First-principles data

Sn2GeSiO8 [#65]
functional: PBE0@PBE
computed energy band gap: 4.0 eV

BiAs3Se2Te4 [#44]
functional: PBEsol
computed energy band gap: 0.0 eV

cubic perovskite HfPbO3, at a pressure of 8 GPa
functional: PW91
computed energy band gap: 2.5 eV
observed: HfPbO3 (perovskite, Pbam) at ambient pressure: band gap = 3.4 eV (optical measurement)

MnFePt2 [I-4m2]
functional: PBE
remark: not the ground state
computed energy band gap: 0.0 eV